compound & symmetry & case & theory & remark & result & observed \\
\hline
GeBi₃SbSe₇ & P3m1 & neutral Ge-on-Se antisite (site 7 of 7), 36 atoms per supercell, pure elements as reference & PET-MAD-S 1.6 (machine-learned potential) & doubtful: it includes the strain energy of another functional's geometry & formation energy 2.26 eV & - \\
HfTi₂CN₂ & I4/mmm & neutral vacant Ti site, periodic cell with 30 atoms & DFT (PBEsol) & - & average outward movement of the atoms coordinating the defect site 0.113 Å; maximum displacement of a host atom from its unrelaxed position 0.156 Å & - \\
Sn₃S₂TeSe₃ & - & 2D sheet & PBE+D3 & doubtful & CBM depth below vacuum 5.36 eV & - \\
Ta₂As₃P & Cm & (010) facet, 10.0 Å thick film & MACE-MPA-0+D3(BJ) (machine-learned potential) & - & surface formation energy 2.17 J m⁻² & - \\
Zn₃CdMg₂O₆ & Cm & neutral Cd-on-Mg antisite (site 1 of 2), periodic cell with 24 atoms & DFT (PBE) & - & average outward movement of the atoms coordinating the defect site 0.174 Å; maximum displacement of a host atom from its unrelaxed position 0.202 Å & - \\
anatase TiO2 & I41/amd & (110) surface, 5.3 Å film & DFT (PBEsol) & - & ⟨dNN⟩ 1.810 Å; height difference between the highest and lowest nuclei in the film 4.358 Å; shortest nearest-neighbor distance 1.784 Å & - \\
IrTaSi & Pnma & (010) facet, 5.7 Å thick film & PET-MAD-S 1.6 (machine-learned potential) & - & surface formation energy 2.97 J m⁻² & - \\
sphalerite-type cadmium telluride & - & (110) facet, 6.9 Å thick film & Stillinger-Weber (force field) & - & surface formation energy 0.55 J m⁻² & - \\
Cd₃Se₂Te & P3m1 & (11-20) facet, 4.5 Å thick film & HSE06@PBE & - & theoretical energy gap 2.61 eV & - \\
TiNiCl₆ & R3 & 2D sheet, 2-layer & rev-vdW-DF2 & - & CBM depth below vacuum 5.83 eV & - \\
TiSiO4 & P2 & F substituting for O (site 2 of 6), 1 in 24 & DFT (PBEsol) & - & M_tot per cell 1 μB; maximum local spin moment 0.296 μB & - \\
A15 AuZr₃ & Pm-3n & - & DFT (PBEsol) & - & average volume per atom 20.2 Å^3/atom & volume = 20.64 Å³/atom (diffraction) \\
Tl₂ClBr & R-3m & (11-20) facet, 4.5 Å thick film & DFT (PBEsol) & - & VBM depth below vacuum 5.82 eV & - \\
wurtzite indium(III) nitride & - & (11-20) facet, 10.6 Å thick film & hybrid DFT (HSE06) & - & VBM depth below vacuum 5.86 eV & - \\
CuCaP & P6₃/mmc & (11-20) facet, 8.0 Å thick film & DFT (PBEsol) & - & CBM depth below vacuum 2.91 eV & - \\
titanium & - & (001) slab, roughly 12 Å in thickness, outermost Ti sites occupied by Sb & DFT (LDA) & - & electronic density of states near the Fermi level (within about 0.2 eV) 1.070 states/eV per atom & - \\